Calculated properties

According to r²SCAN+D3(BJ), AuS2TaO7 [Cmcm] (on the lattice of AgS2TaO7) has a median energy of the optical transitions of 7.530 eV. At the PET-OMat-S (machine-learned potential) level, KCrOsO6 [P312] shows an elastic constant C44 of 12.31 GPa, a Poisson's ratio (Hill average) of 0.300, a longitudinal speed of sound in a polycrystal of 4.268 km/s, a transverse speed of sound in a polycrystal of 2.280 km/s and an elastic Debye temperature of 303.2 K. According to BEEF-vdW, ordered Si0.5Ge0.5SbSe3 [R-3] (R-3 order with 0% unlike pairs) has a formation energy of -0.30 eV per atom. According to hybrid DFT (HSE06), NaLu2NbO6 [R3] (R3 order with 12% unlike pairs) has a volume of 13.8 Å³ per atom. At the EAM (force field) level, Ni5Al6 [Immm] shows a lowest optical phonon at the zone centre (negative if imaginary) of 115.5 cm⁻¹. At the HSE06+D3 level, C18H4Cl4N4S4 [P-1] (at 0.5 GPa) shows a lattice constant a of 6.077 Å, a lattice constant b of 7.801 Å, a lattice constant c of 10.24 Å, a density of 1.955 g/cm³, a mean distance to the nearest neighbour of 1.365 Å and a shortest distance from Cl to its first shell of neighbours of 1.705 Å. Measurements on C18H4Cl4N4S4 (P-1) find a = 6.1, b = 7.63, c = 10.25 Å (single crystal, single-crystal X-ray diffraction, on the paper's own axes). According to rVV10, tetradymite-type Bi2SeTe2 has an elastic constant C44 of 22.67 GPa and a Poisson's ratio (Hill average) of 0.262. According to HSE06+D3, AuCl3 [P21/c] (-0.5% uniaxial strain along [100]) has a theoretical band gap of 2.59 eV. At the DFT (r2SCAN) level, In2Al2NAs3 [Pmm2] shows a volume of 21.7 Å³ per atom. At the hybrid DFT (HSE06) level, FrK2NbO4 [I-42m] (+3% shear strain between [110] and [001]) shows a mean distance to the nearest neighbour of 2.217 Å, a shortest distance from Nb to its first shell of neighbours of 1.844 Å and a longest distance from Nb to its first shell of neighbours of 1.851 Å. At the DFT-PBEsol level, YO2 [P42/mnm] shows a reflectance at 589 nm of 59.72 %, a refractive index at 589 nm of 0.381, an extinction coefficient at 589 nm of 1.369, a refractive index at 193 nm of 2.436 and an extinction coefficient at 193 nm of 0.191. According to DFT (r2SCAN), PbNbO3 [Pm-3m] has a density of states within about 0.2 eV of the Fermi level of 0.395 states/eV per atom. According to hybrid DFT (HSE06), B-Ta2O5 [C2/c] (-1.5% uniaxial strain along [100]) (remark: doubtful) has a hole mass (harmonic mean over directions) of 4.439 m_e. According to TM, W2Mo3N5 [P-6m2] has a density of states within about 0.2 eV of the Fermi level of 0.595 states/eV per atom. At the HSE12s level, Lu4ZrAg5 [P4/mmm] shows a density of states within about 0.2 eV of the Fermi level of 0.658 states/eV per atom. At the WC level, LuScTl2Se4 [P2/m] (remark: doubtful) shows an electron effective mass of 0.76 electron masses.